First-principles data

crystal, space group, case, measured, theory, remark, result
Si3C, P-4m2, "(001) biaxial strain, ε = +2.4%", -, SevenNet-0 (machine-learned potential), doubtful: it relaxed to a cell whose proportions differ from the given one's by over 8%, cell volume per atom 14.7 Å3/atom
CdSnI4, C2/m, -, -, rev-vdW-DF2, -, calculated density 5.316 g/cm^3; average nearest-neighbor distance ⟨d_NN⟩ 3.058 angstrom; lattice constant a 14.09 angstrom; b lattice parameter 4.353 angstrom; lattice parameter c 7.651 angstrom; conventional unit cell angle β 100.5 degrees
HfZr2NbO8, Pmm2, -, -, PBE, -, ΔH_f -3.11 eV/atom
Sn2STe, P4/mmm, -, -, r²SCAN, without LO-TO splitting, highest Γ-point phonon frequency 98 cm-1
PdMg, P4/mmm, -, "a = 3.03 Å (CuAu I type (L1_0), primitive tetragonal cell)", PBEsol, -, calculated density 7.009 g/cm^3; average nearest-neighbor distance ⟨d_NN⟩ 2.728 angstrom; lattice constant a 3.024 angstrom; lattice parameter c 3.386 angstrom; smallest separation between any palladium atom and another atom 2.728 angstrom
Mg2MoN2Br, P-6m2, at the lattice parameters of Mg2MoN2Cl, -, revPBE, doubtful, average DOS within approximately ±0.2 eV of the Fermi level 0.427 states/eV per atom
Pb6S3SeTe2, C2/m, -, -, PBE, -, shortest Se nearest-neighbour distance 3.129 angstrom; distance from Se to its farthest first-shell neighbor 3.133 angstrom
MoWN2, P4/mmm, under 2.5 GPa pressure, -, r²SCAN, -, calculated energy gap 0.00 eV
ZrTaC2, R-3m, under uniaxial strain of +2% in the [0001] direction, -, PBE, -, average DOS within approximately ±0.2 eV of the Fermi level 0.282 states/eV per atom; ⟨v_F⟩ 7.394 10⁵ m/s
Cd6S3SeTe2, P3m1, +4.5% biaxial strain in the (0001) plane, -, PBE, -, ΔE vs. the undeformed cell 24.48 meV atom⁻¹; mean biaxial stress (tension positive) 2.902 GPa
WMoS2Se2, P3m1, +1.5% biaxial strain in the (0001) plane, "WMoS2Se2 (alloy, P63/mmc): optical gap 1.74 eV (nanostructure, UV-Vis absorbance)", LDA (VWN), -, calculated minimum direct energy gap 1.303 eV
HfSn3O8, C222, "(001) biaxial strain, ε = -2.25%", -, PBEsol, -, ΔE vs. the undeformed cell 7.981 meV atom⁻¹; mean biaxial stress (tension positive) -3.978 GPa
MnTl3Al2, P321, -, -, PBE, -, cell volume per atom 23.1 Å3/atom
NbW2MoS5Te3, Pm, -, -, rev-vdW-DF2, -, calculated energy gap 0.00 eV
Ga2Te5 (digallium pentatelluride), I4/m, -, -, PET-MAD-S 1.6 (machine-learned potential), -, cell volume per atom 32.5 Å3/atom
LaAg3Si2, P6/mmm, -, -, MACE-MPA-0 (machine-learned potential), -, ΔH_f -0.12 eV/atom